Computed values

formula  symmetry  system  theory  calculated smallest direct gap [eV]  measured
orthorhombic ordered Ba0.5Sr0.5O2  Pmn2_1  (100) face, 7.6 Å film  PBEsol  2.494  -
MoSeTe  Pnma  sheet, 1 layer  HSE06  1.715  -
gallium nitride  -  (10-10) face, 13.8 Å film  HSE06@PBE  2.885  bulk GaN (2H, P63mc): band gap = 3.44 eV (direct)
CdZnS2  -  (11-20) film, about 8 Å thick (on the ordered crystal's own axes)  PBEsol  2.159  -
CuPt-ordered Ga2PAs  R3m  (11-20) surface, 3.9 Å film  PBE0@PBE  3.271  GaP0.5As0.5 (alloy, F-43m): smallest direct gap = 2.04 eV (polycrystal, 1e+17 carriers per cm³, 300 K, electroreflectance)
CdI2-type hafnium diselenide  -  nanosheet, 1 layer  PBE0@PBE  3.113  bulk HfSe2 (1T, P-3m1): smallest direct gap = 2.02 eV (reflectivity)
GeSb2SeTe3  R3m  sheet, 1 layer  LDA  0.469  -
rhombohedral Pb4CdSTe4  R3m  (11-20) face, 6.6 Å film  HSE06  0.899  -
rhombohedral ordered Sn0.25Ge0.75I2  R-3m  nanosheet, 3 layers  PBE0@PBE  3.268  -
MoPBr  R3m  sheet, 1 layer  PBE+D3(BJ)  0.298  -
rhombohedral BaHfN2  R3m  (11-20) face, 9.1 Å film  PBE  0.460  bulk BaHfN2 (P4/nmm): smallest direct gap = 2.18 eV (298 K, diffuse reflectance)
orthorhombic antimony selenide  Pnma  -  HSE06  1.269  smallest direct gap = 1.17 eV (orthorhombic, 298 K)
orthorhombic ordered W0.5Mo0.5Te2  Pmma  -  PBE0@PBE  1.931  -
alpha-alumina  -  (10-11) face, 9.9 Å film  PBE  3.666  bulk Al2O3 (α, corundum, R-3c): band gap = 8.75 eV
HfO2  P21212  (010) surface, 5.1 Å film  HSE06@PBE  3.550  bulk HfO2 (phase not stated): smallest direct gap = 5.9 eV
rhombohedral ordered In0.5Ga0.5P0.5Sb0.5  R3m  (11-20) face, 8.5 Å film  HSE06+D3(BJ)  1.774  -
monoclinic ordered WS1.5Se0.5  Pm  nanosheet, 2 layers  rev-vdW-DF2  1.530  -
tetragonal ordered Al0.2Sc0.8N  I4/m  (100) face, 13.9 Å film  HSE06  1.866  -
trigonal GaAl2As3  P3m1  (11-20) face, 10.1 Å film  r2SCAN  1.422  -
Hf3TiS8  P2/m  -  LDA  0.632  -
chalcopyrite copper gallium diselenide  -  -  HSEsol  1.018  band gap = 1.68 eV (bulk)
tetragonal SnSi2Ge3  I-4m2  -  PBE0@PBE  1.467  -
rhombohedral CaPbS2  R-3m  -  LDA  1.540  -
rhombohedral ordered Sc0.5Al0.5N  R-3m  -  HSE06  3.956  -